First-principles data

HSE run on LiCl [P63mc] finished: calculated least direct gap = 7.35 eV, calculated band gap with spin-orbit coupling = 7.33 eV [lab value: LiCl (Fm-3m): band gap 9.4 eV; LiCl (rock salt, Fm-3m): band gap 9.4 eV (mostly low-temperature values)]
r²SCAN run on Ca5Cu2Ir2O12 (calcium copper iridium oxide) [P1] finished: elastic constant (C11) = 151 GPa, elastic constant (C12) = 63.2 GPa, elastic constant (C13) = 69.4 GPa, elastic constant (C22) = 176 GPa, elastic constant (C23) = 64.5 GPa, elastic constant (C33) = 189 GPa